alpha-glycine (C2H5O2N) (P21/c): theory against experiment

Formation energy. Calculations give -0.627 eV/atom with r²SCAN+D4. Measurements give -528.4 kJ/mol, or -0.5476 eV/atom (formation enthalpy, 298.15 K, Active Thermochemical Tables evaluation).

Volume. Calculations give 7.41 Å³/atom with r²SCAN+D4. Experiment gives 7.55 Å³/atom (81 K, diffraction).